Formula, Space group, System, Method, Remark, Result, expt.
ScHfPt4Si2, Amm2, -, r²SCAN, -, bulk modulus B0 206 GPa, -
Ti3Mo2C2N3, R3m, -, LDA, doubtful: it includes the strain energy of another functional's geometry, heat of formation -1.14 eV per atom, -
ilmenite-type ZnTiO3, R-3, +1% uniaxial strain along [0001], revTPSS, -, hole conductivity effective mass (directional harmonic mean) 1.401 m₀, -
Fe2Co3Ga, P-3m1, +3% biaxial strain in the (0001) plane, GGA-PBEsol, doubtful, strain energy 26.01 meV atom⁻¹, -
Ag₂MnI₆, "Fm3̄m, No. 225", -, MS1, -, V/N 36.4 Å³/atom, -
Nb₆Sn₂As, "P6̄2m, No. 189", -, r²SCAN, -, V/N 18.6 Å³/atom, -
Cu2Ge2SSe3, Cmmm, on the lattice of Sn2Ge2SSe3, vdW-DF-cx, -, mean density of states in a window of roughly ±0.2 eV centred on EF 0.844 states/eV per atom, -
Cr₂B₃, "Cmcm, No. 63", +2.4% shear strain between [100] and [001], r²SCAN, -, mean nearest-neighbor separation 1.901 Å; minimum first-shell distance around B 1.700 Å; first-shell B bond distance (max.) 1.762 Å, -
C₂H₆Cd, "P2₁/c, No. 14", at 0.5 GPa, rVV10, doubtful, hole conductivity effective mass (directional harmonic mean) 3.123 m₀, -
FeTi2Si2, Immm, -, PET-OMat-S (machine-learned potential), -, lowest optical phonon frequency at Γ (imaginary shown as negative) 148.6 cm⁻¹, -
MnPd₂In, "Fm3̄m, No. 225", +1% biaxial strain in the (001) plane, LDA (VWN), -, mean density of states in a window of roughly ±0.2 eV centred on EF 0.503 states/eV per atom; average electron speed at the Fermi level 6.527 10⁵ m/s; degree of spin polarisation around EF -25.09 %; largest on-site spin moment 3.832 μ_B, "unstrained MnPd2In (Fm-3m): ordered moment = 4.3 μB (powder, for Mn, neutron diffraction)"
AuZnInSe₃, "Cm, No. 8", -, SOGGA, -, V/N 25.1 Å³/atom, -
Ag₈Sn₂Sb, "C2/m, No. 12", -, r²SCAN, -, heat of formation 0.11 eV per atom, -
Mo₄Ag₃, "Fmmm, No. 69", -, HISS, -, calculated energy band gap 0.00 eV, -
PtSSe, R-3m, R-3m order with 38% unlike pairs, r²SCAN+D3(BJ), -, configurational energy relative to the ordered R3̄m structure containing 25% unlike pairs 3.586 meV atom⁻¹, -
Ru₇Pt, "Fmm2, No. 42", +1% uniaxial strain along [010], GFN1-xTB (tight binding), -, V/N 14.6 Å³/atom, -
Ta3WB3, R3m, at 6 GPa, MGGAC, -, mean density of states in a window of roughly ±0.2 eV centred on EF 0.369 states/eV per atom, -
Ni₅Ga₃, "Cmmm, No. 65", -, r²SCAN, -, mean density of states in a window of roughly ±0.2 eV centred on EF 0.463 states/eV per atom, -
RhAgP₂O₈, "C2/m, No. 12", +1% biaxial strain in the (001) plane, r²SCAN, doubtful, total magnetic moment per atom 0.07 μB/atom, -
Mg₆GeO₈, "Fm3̄m, No. 225", -, GGA-PBEsol, -, lowest optical phonon frequency at Γ (imaginary shown as negative) 206.6 cm⁻¹, -
Ti₂VPtN, "P4/mmm, No. 123", -0.5% biaxial strain in the (110) plane, PET-OMAD-S (machine-learned potential), -, "strain energy 0.787 meV atom⁻¹; average in-plane normal stress (+ tensile, − compressive) -2.000 GPa", -
PbLaAgSe₃, "P2₁/m, No. 11", -, PET-MAD-S 1.6 (machine-learned potential), without LO-TO splitting, highest optical phonon frequency at Γ 163 cm⁻¹, -
BaHgAsF, "P4/nmm, No. 129", -, r²SCAN, -, V/N 23.4 Å³/atom, -
Al₂TeS₄, "C2/m, No. 12", -, rev-vdW-DF2, -, hole conductivity effective mass (directional harmonic mean) 0.836 m₀; arithmetic mean of the Voigt and Reuss shear moduli 15.77 GPa; VRH-averaged elastic modulus E 38.34 GPa; Poisson's ratio νH in the Hill approximation 0.215, -